1. trirutile Ta$_2$VO$_6$, lead incorporated on the tantalum sublattice, 1 out of 8: mBEEF (remark: not the ground state; doubtful: it includes the strain energy of another functional's geometry) substitutional energy 5.83 eV
2. Ti$_2$Nb$_5$Mo [I4/mmm, No. 139]: MS0 density of states within about 0.4 eV of the Fermi energy 1.424 states/eV per atom
3. Zr6RhSn [Pm-3], Au substituting for Rh, 1 in 4: TM density of states within about 0.4 eV of the Fermi energy 1.092 states/eV per atom
4. Ni$_2$AuIn$_2$(100) surface [P4/mbm, No. 127], 3.4 Å thin film: r²SCAN E$_{surf}$ 1.34 J/m2
5. In$_2$BNP$_2$ [P3m1, No. 156], silicon incorporated on the boron sublattice, 1 out of 4: LDA (remark: doubtful: it includes the strain energy of another functional's geometry) substitutional energy -0.33 eV
6. SrZnO2 [Pnma]: HSE06 calculated electronic band gap 3.81 eV [measured: SrZnO2 (Pnma): band gap 3.95 eV (nanostructure, optical absorption edge)]
7. ScIn$_3$S$_6$(010) surface [P2$_1$/m, No. 11], 5.7 Å thin film: vdW-DF2 valence band maximum below the vacuum level 6.58 eV
8. Ba$_8$RhAu$_2$Cu [P2/m, No. 10], neutral gold-site vacancy, 24-atom supercell, elemental reference states: PET-OMat-S (machine-learned potential) E$_{form}$ 1.51 eV
9. LaNiBi(110) surface [F-43m, No. 216], 7.0 Å thin film: HSE06 (remark: doubtful: it includes the strain energy of another functional's geometry) E$_{surf}$ 0.98 J/m2
10. Tl2MnBr6 [Fm-3m]: PBEsol E$_f$ -0.84 eV atom⁻¹
11. Co$_3$Ga$_2$(110) surface [P4/mmm, No. 123], 4.0 Å thin film: PBEsol total magnetic moment per atom 0.77 Bohr magnetons per atom
12. HfTi4N4 [I4/m], Bi substituting for Ti, 1 in 16: PBEsol substitutional energy 8.00 eV
13. HgIrCl6 [C2]: BEEF-vdW total magnetic moment per atom 0.11 Bohr magnetons per atom
14. MgLaY [I4mm], (100) surface, 9.4 Å film: HSEsol (remark: doubtful: it includes the strain energy of another functional's geometry) E$_{surf}$ 0.91 J/m2
15. LiMgLa$_2$Rh$_2$Si$_4$ [C222, No. 21]: PBEsol (remark: doubtful: it relaxed to a cell whose proportions differ from the given one's by over 8%) V/N 17.9 A^3/atom
16. Ge$_2$ZrF$_8$ [C2/m, No. 12]: HSE06 (remark: doubtful: it includes the strain energy of another functional's geometry) E$_f$ -2.90 eV atom⁻¹